DFT results

## TaS2 (R3m), at 6 GPa
HSE12s results
computed band gap: 0.00 eV

## CoSn4 (P4/nbm, no. 125), (001) biaxial strain, ε = +0.5%
HISS results
computed band gap: 0.00 eV

## TaCrAl6 (P4/mmm, no. 123)
hybrid DFT (HSE06) results
computed band gap: 0.00 eV

## C2P2O6S2 (C2/c, no. 15), 6 GPa
HSE12s results
computed band gap: 2.71 eV

## Rb2Sc2Bi2S (I4/mmm, no. 139), with the lattice vectors of Cs2Sc2Bi2S
hybrid DFT (HSE06) results
computed band gap: 0.00 eV

## ZrTi2PtSi4 (Pm), +1.6% biaxial strain in the (001) plane
AM05 results
computed band gap: 0.00 eV

## Be3Zn3Se5Te (P3m1)
hybrid DFT (HSE06) results
computed band gap: 1.84 eV

## Rb2AgAsF6 (Fm-3m, no. 225), with the lattice vectors of Rb2AgRuF6
hybrid DFT (HSE06) results
computed band gap: 3.68 eV

## C31H19N3 (Cc, no. 9), (001) biaxial strain, ε = -0.5%
HSE06+D3(BJ) results
computed band gap: 3.15 eV

## C18H8N4S2 (C2/m, no. 12)
r2SCAN+D3(BJ)-ATM results
computed band gap: 0.72 eV

## BaCF (C2/m, no. 12)
EV93 results
computed band gap: 3.58 eV

## Ag2CdGeSeTe3 (Aem2), Cm order with 42% unlike pairs
hybrid DFT (HSE06) results
computed band gap: 0.54 eV

## Nb3CoBi (P21/m)
hybrid DFT (HSE06) results
computed band gap: 0.00 eV

## Y4CdAuZn2 (Pmm2, no. 25)
vdW-DF-C09 results
computed band gap: 0.00 eV

## Au2Ag3NiIn2 (Amm2, no. 38)
hybrid DFT (HSE06) results
computed band gap: 0.00 eV

## AlAu3O6 (C2/m, no. 12), uniaxial [010] strain of +0.5%
HLE17 results
computed band gap: 0.90 eV

## Bi3NbO7 (C222_1, no. 20), +2.4% equibiaxial strain in (010), other strain components zero
evGW0@r2SCAN results
computed band gap: 3.00 eV

## Pb2RuTaO6 (P4/mmm, no. 123)
hybrid DFT (HSE06) results
computed band gap: 0.00 eV

## TiIn2AlO6 (R3, no. 146), (0001) biaxial strain, ε = -2%
PBEsol+DMFT results
computed band gap: 0.39 eV

## ErTl3 (Pm-3m, no. 221)
r2SCAN+SOC results
computed band gap: 0.00 eV

## VCoSi (Pnma, no. 62), (010) biaxial strain, ε = +3%
DFT (r2SCAN) results
computed band gap: 0.00 eV

## Sb2SO6 (Ccce), on the lattice of Sb2SeO6
DFT (r2SCAN) results
computed band gap: 2.35 eV

## TiSe2 (P6_3mc, no. 186), -3% equibiaxial strain in (0001), other strain components zero
rev-vdW-DF2 results
computed band gap: 0.00 eV
experiment: unstrained TiSe2 (1T, normal state (1x1x1), P-3m1): band gap 0.08 eV (300 K, ARPES)

## HfRh4Ag2Si (P4/mmm, no. 123)
HSEsol+SOC results
computed band gap: 0.00 eV

## Cs2SnBrCl3I2 (Amm2, no. 38)
hybrid DFT (HSE06) results
computed band gap: 2.19 eV

## Co2V2O7 (C2/c, no. 15)
DFT (PBEsol) results
remark: doubtful: the gap is so narrow that the bands may be crossed or inverted
computed band gap: 0.06 eV

## NbMoSi2C4 (P3m1, no. 156)
mBEEF results
computed band gap: 0.00 eV

## Ta2Al3 (Cmcm, no. 63)
DFT (r2SCAN) results
computed band gap: 0.00 eV

## ZrMoVN3 (Imm2, no. 44)
PBEsol+DMFT results
computed band gap: 0.00 eV

## Mg3Pb4S7 (R-3m), +0.75% shear strain between [1-100] and [0001]
hybrid DFT (HSE06) results
computed band gap: 0.42 eV

## Sr2NaAuO4 (P4/mmm)
hybrid DFT (HSE06) results
computed band gap: 3.17 eV

## Al2B5N4As3 (Imm2, no. 44), with the lattice vectors of Al2B5N4P3
DFT (r2SCAN) results
computed band gap: 0.00 eV